First-principles data

According to the study of a defect (r2SCAN+rVV10, against HSE06's band edges), a Be_Ge center in Ge₄Se₉ (No. 29) has a defect's formation energy in mid-gap, under the growth that favours it of 1.11 eV.

According to r²SCAN, Sc₂Ni₁₂P₇ (No. 174) has a volume of 11.7 Å³/atom. In the lab, Sc2Ni12P7 (P-6) shows a volume of 12.03 Å³/atom (diffraction).

According to r²SCAN, β-Mn₂GeO₄ has an elongation of the equilibrium shape of 1.1, a flatness of the equilibrium shape of 1.05, a share of the equilibrium shape on its main form of face of 47 % and a formation energy of a 5 nm particle of -1.826 eV per atom.

According to r2SCAN+rVV10, CeSmSi (No. 139) has a bulk modulus of 67 GPa.